Calculations on Hf2CN (space group #166) with r²SCAN yield a calculated energy band gap of 0.00 eV.

With HSEsol, we obtain for ordered In0.25Ga0.25Al0.5P (space group #6) (2 + 2 superlattice) a calculated energy band gap of 1.94 eV.

Calculations on CaCl2 (calcium chloride) (space group #225) with HSE yield a calculated energy band gap of 6.30 eV. When CaCl2 (Pnnm) is measured, the band gap is 10.5 eV (single crystal, XPS and quantum yield).

With rSCAN, we obtain for ordered Zr2CSe0.5S0.5 (space group #187) (1 + 1 superlattice) a calculated energy band gap of 0.00 eV.

With GGA-PBEsol, we obtain for BaAsBr (space group #9) a calculated energy band gap of 0.00 eV.

With PBE+SOC, we obtain for rock-salt strontium sulfide a calculated energy band gap of 2.49 eV. When it is measured, the band gap is 4.32 eV (an indirect gap, at an unstated temperature).

Calculations on a sheet of SnS2 (two layers, turned 180°, S over S) with HSE yield a calculated energy band gap of 2.27 eV.

With rSCAN, we obtain for PdPtGeSi (space group #6) (1 + 1 superlattice) a calculated energy band gap of 0.00 eV.

Calculations on ordered MgS0.25Se0.5Te0.25 (space group #121) with HSE06@PBE yield a calculated energy band gap of 3.21 eV.

With HSEsol, we obtain for a sheet of SnO2 (two layers, parallel, O over O) a calculated energy band gap of 3.86 eV.

With HSE, we obtain for Mg3AsP (space group #67) (1 + 1 superlattice) a calculated energy band gap of 1.14 eV.

With DFT-LDA, we obtain for Ti2PdPtGeSi (space group Pmm2) (1 + 1 superlattice) a calculated energy band gap of 0.84 eV.